Calculated properties

1. (001) monoclinic TiGeSi surface (C2/c), thickness t = 10.9 Å: GGA-PBE specific surface energy 1.7 J m-2
2. monoclinic SrCu₂N₂ (strontium copper nitride) (P2/m): GGA-PBE N(E) within ~0.2 eV of EF 0.718 states/eV per atom
3. (010) monoclinic intermetallic IrPd₃ surface (P2₁/m), thickness t = 7.7 Å: PW91 WF 5.2 eV
4. (110) Mo surface, thickness t = 8.9 Å: r²SCAN WF 4.7 eV; vs observed: work function 4.95 eV ((110) face)
5. orthorhombic ordered Ge₀.₅Sn₀.₅O₂ (Pmn2₁), neutral Sn antisite on the Ge site (Sn_Ge), supercell size: 24 atoms: GGA-PBEsol average nearest-neighbor outward relaxation at the defect site 0.108 Å, largest atomic shift in the host crystal 0.137 Å
6. Nb2C (P-3m1), (10-10) surface, 10.9 Å film: revPBE N(E) within ~0.2 eV of EF 0.640 states/eV per atom
7. orthorhombic NbTi₃C₄ (niobium titanium carbide) (Pmmm), Si replacing C (Si_C) (site 3 of 3), 1/16 substitution: GGA-PBE N(E) within ~0.4 eV of EF 0.278 states/eV per atom
8. Pt (Fm-3m): GGA-PBEsol (remark: doubtful) N(E) within ~0.4 eV of EF 1.499 states/eV per atom
9. rhombohedral ordered NiGe₀.₂₅Si₀.₇₅ (R3), Fe replacing Ni (Fe_Ni) (next to 1 Ge, 6 Ni and 6 Si), doped with 25% iron: DFT-LDA N(E) within ~0.4 eV of EF 0.366 states/eV per atom
10. trigonal ordered W₀.₅Mo₀.₅C (P3̄m1), B replacing C (B_C), 1/18 substitution: DFT-LDA energy of substitution 0.3 eV
11. monoclinic HfSnS₂Se₂ (Pm), two-dimensional crystal, 1L: DFT-LDA (remark: doubtful: it includes the strain energy of another functional's geometry) formation enthalpy -0.9 eV per atom
12. monoclinic ordered Ge₀.₁Si₀.₉ (Cm): GGA-PBEsol a 6.684 Å, cell length b 3.859 Å, c-axis length 15.89 Å
13. rhombohedral PbGeSTe (R3m), In replacing Pb (In_Pb), 1/7 substitution: GGA-PBEsol (remark: doubtful) energy of substitution 0.4 eV
14. monoclinic Hf₃S₂Se₂Te₂ (C2/m), two-dimensional crystal, 2-layer stack: vdW-DF2 WF 5.1 eV
15. Sr2N (R-3m): r2SCAN+D3(BJ) N(E) within ~0.2 eV of EF 0.288 states/eV per atom, mean Fermi velocity ⟨vF⟩ 5.124 10⁵ m/s
16. intermetallic ZrNi, (010)-oriented slab, ca. 10 Å thick, outermost zirconium exchanged for titanium: GGA-PBE mean nearest-neighbor separation 2.550 Å, separation of the outermost nuclei along the surface normal 7.148 Å, dNN between a substituted site and the rest of the film 2.483 Å